Calculated properties

| Crystal | Symmetry | System | Functional | Remark | Result | observed |
|---|---|---|---|---|---|---|
| TaMoPt4Si6 | Pm | - | MACE-MPA-0 (machine-learned potential) | - | incompressibility 193 GPa | - |
| Mg3 S1 Se2 | I-4m2 | - | PBE0@PBE | - | theoretical Eg 4.4 eV | - |
| C1 Si3 | P3 | - | DFT (PBE) | - | electron band mass 0.46 m0 | - |
| barium lead titanium oxide BaPbTi2O6 | I4mm | - | HSE06 hybrid DFT | - | theoretical lowest direct band-gap energy E_dir 3.506 eV | - |
| MnPd2Cu intermetallic | Fm-3m | - | MS2 | - | total magnetic moment per atom 1.1 μB/atom | - |
| tin cadmium sulfide SnCdS2 | - | 2D sheet, in the SnCdSe2 lattice | vdW-DF-cx | doubtful | E_vac − E_CBM 4.4 eV | - |
| lithium copper sulfide LiCuS | F-43m | - | DFT (PBEsol) | - | elastic constant C44 51.50 GPa | - |
| InGaSeTe | P-6m2 | -0.5% biaxial strain in the (0001) plane | PBE+D3(BJ) | - | elastic strain energy 0.436 meV atom⁻¹; avg. in-plane stress (+ = tension) -0.345 GPa | - |
| lead cadmium sulfide Pb3CdS4 | Pmmm | - | SevenNet-0 (machine-learned potential) | - | ΔEf -0.5 eV atom⁻¹ | - |
| lithium tantalum niobium oxide Li2TaNbO6 | R-3 | - | DFT-LDA | - | electron band mass 0.60 m0 | - |
| PbBi | Pm-3m | - | LAK | - | electronic density of states near the Fermi level (within about 0.2 eV) 0.671 states/eV per atom; mean magnitude of the group velocity on the Fermi surface 9.949 10⁵ m/s | - |
| zircon-type ZrSiO4 | - | - | rigid-ion Morse (force field) | - | V/N 11 Å3/atom | volume 10.91 Å³/atom (diffraction) |
| rutile VO2 | P4_2/mnm | - | DFT (PBEsol) | doubtful | ΔEf -2.5 eV atom⁻¹ | formation enthalpy -713 kJ/mol, or -2.46 eV/atom (tetragonal) |
| cubic CsPbBr3 | - | - | DFT (PBEsol) | - | theoretical lowest direct band-gap energy E_dir 1.447 eV | - |
| TiW4 intermetallic | C2/m | under uniaxial strain of -2.25% in the [010] direction, other dimensions fixed | EAM (force field) | - | elastic strain energy 11.35 meV atom⁻¹; uniaxial stress (tension positive) -10.15 GPa | - |
| hafnium zirconium titanium nitride Hf2ZrTiN4 | R3m | under uniaxial strain of +1% in the [11-20] direction | DFT (PBE) | - | electronic density of states near the Fermi level (within about 0.2 eV) 0.314 states/eV per atom | - |